Calculated properties

Task: estimate the GGA-PBE result for bcc Fe (Im-3m) (at 8 GPa).
Answer: a-axis length 2.802 angstrom, density 8.430 g cm⁻³, mean NN distance 2.427 angstrom, minimum first-shell coordination distance d_min of Fe 2.427 angstrom, maximum first-shell Fe–neighbour separation r_max 2.427 angstrom and ΔV/V -3.511 %
Experimentally, Fe (Im-3m) at ambient pressure has a density of 7870 kg/m³, or 7.87 g/cm³ (at STP). Experimentally, Fe (α (bcc), Im-3m) at ambient pressure has a = 2.866 Å (298 K).

Q: What does GGA-PBEsol give for KMgP (P4/nmm)?
A: The lowest optical phonon frequency at Γ (imaginary shown as negative) is 107.3 cm-1, the average electronic part of the relative permittivity is 6.114 and the long-wavelength refractive index n∞ averaged over polarisation directions is 2.473.

Q: What does MACE-MPA-0 (machine-learned potential) give for GaIn₂P₃ (P3m1)?
A: The Hill-averaged shear modulus GH is 31.18 GPa, the Hill Young's modulus EH is 81.30 GPa, the elastic constant C11 is 115.1 GPa, the elastic constant C12 is 47.20 GPa, the elastic constant C13 is 42.28 GPa and the elastic constant C33 is 128.4 GPa.

Q: What does GFN1-xTB (tight binding) give for IrNi3Si4 (Pm) (+1% biaxial strain in the (100) plane) (remark: doubtful: it relaxed to a cell whose proportions differ from the given one's by over 8%)?
A: The V/N is 14 Å³ per atom.

Q: What does SevenNet-l3i5 (machine-learned potential) give for H₂NaO₉Sb₃ (P1̄)?
A: The compression modulus is 31 GPa.

Q: What does PET-MAD-S 1.6 (machine-learned potential) give for Li₂O (Fm3̄m) (+2.4% isotropic strain within the (110) plane)?
A: The energy relative to the unstrained structure is 6.019 meV atom⁻¹ and the mean in-plane stress (negative in compression) is 4.826 GPa.

Task: estimate the MACE-MPA-0+D3(BJ) (machine-learned potential) result for α-Mg₃Sb₂.
Answer: lowest optical phonon frequency at Γ (imaginary shown as negative) 70.24 cm-1

Q: What does GGA-PBEsol give for MgPb₂S₂Se (P3m1) (remark: without LO-TO splitting)?
A: The highest Γ-point phonon frequency is 341 cm-1.

Q: What does MS2 give for Si₄TiW (Amm2)?
A: The calculated VBM–CBM gap is 0.0 eV.

Q: What does LDA give for BaO₃Ti (Pm3̄m) (at the lattice parameters of PbTiO₃) (remark: without LO-TO splitting)?
A: The highest Γ-point phonon frequency is 515 cm-1.
Experiment gives unstrained BaO3Ti (tetragonal perovskite, P4mm) a highest zone-centre phonon of 520 cm⁻¹ (powder, 300 K, Raman spectroscopy).

Task: estimate the GFN1-xTB (tight binding) result for Co₂Si (P6₃/mmc).
Answer: V/N 11 Å³ per atom
Measurements on Co2Si (Pnma) find a volume of 10.89 Å³/atom (diffraction).

Q: What does B3PW91 give for Cd₃HgS₃Se (Pm) (uniaxial strain ∥ [001]: -1.5%)?
A: The calculated direct band gap is 1.642 eV.

Task: estimate the GGA-PBE result for Al₃Ti (Imm2).
Answer: V/N 16 Å³ per atom

Task: estimate the MACE-MPA-0 (machine-learned potential) result for CuMnSb (I-4m2) (+1.5% biaxial strain in the (110) plane).
Answer: V/N 19 Å³ per atom

Q: What does HSE06@PBE give for AlIn₂Sb₃ (I4̄m2)?
A: The calculated VBM–CBM gap is 0.9 eV.

Q: What does MS2 give for CoCuSn₂ (P3̄m1)?
A: The V/N is 17 Å³ per atom.